Computed values

1T-CrTe2 (P-3m1), on the lattice of RhTe2
functional: DFT-PBE
net magnetic moment: 0.89 μB per atom
measured: unstrained CrTe2 (P-3m1): saturation moment per atom 0.7 μB (magnetisation)

NaAgSe (I4/mmm)
functional: DFT-r2SCAN
mean electron effective mass: 0.38 electron masses

SrSnP (P4/nmm)
functional: DFT-PBEsol
density of states within about 0.2 eV of the Fermi level: 0.265 states/eV per atom
shear modulus (Hill average): 25.38 GPa
Young's modulus (Hill average): 64.29 GPa
elastic constant C11: 74.34 GPa
elastic constant C12: 51.33 GPa
elastic constant C13: 11.45 GPa

HfO2 (No. 136), on the lattice of VO2
functional: DFT-PBE
calculated band gap: 3.99 eV
measured: unstrained HfO2 (amorphous): band gap 5.7 eV (electron energy loss spectroscopy)

Hf2SrPbO6 (No. 123)
functional: mBJ
calculated band gap: 4.27 eV

In2Ag2Au3Sb3 (No. 12), on the lattice of Au3Ag2In2Bi3
functional: DFT-PBEsol
density of states within about 0.2 eV of the Fermi level: 0.440 states/eV per atom

CoRu2 (No. 189)
functional: DFT-PBE
volume: 12.7 Å³ per atom

WSnS5 (No. 5), +1.5% shear strain between [010] and [100]
functional: HSE06@PBE
remark: doubtful: the cells may differ in a second way, such as a distortion that only some of them made, so their differences needn't come from the stated change
calculated band gap: 1.10 eV

AgAu2Sb (No. 187)
functional: DFT (LDA)
density of states within about 0.2 eV of the Fermi level: 0.321 states/eV per atom
mean Fermi velocity: 10.87 10⁵ m/s

CSi4 (No. 12)
functional: DFT-PBE
volume: 14.5 Å³ per atom

TiZrPb2O6 (No. 99)
functional: revTPSS
calculated smallest direct gap: 2.037 eV

Fe7Ge4 (No. 187), +0.5% biaxial strain in the (11-20) plane
functional: DFT-PBE
lattice constant a: 4.075 Å
lattice constant c: 9.995 Å
density: 7.911 g/cm³
mean distance to the nearest neighbour: 2.396 Å
shortest distance from Ge to its first shell of neighbours: 2.344 Å
longest distance from Ge to its first shell of neighbours: 2.697 Å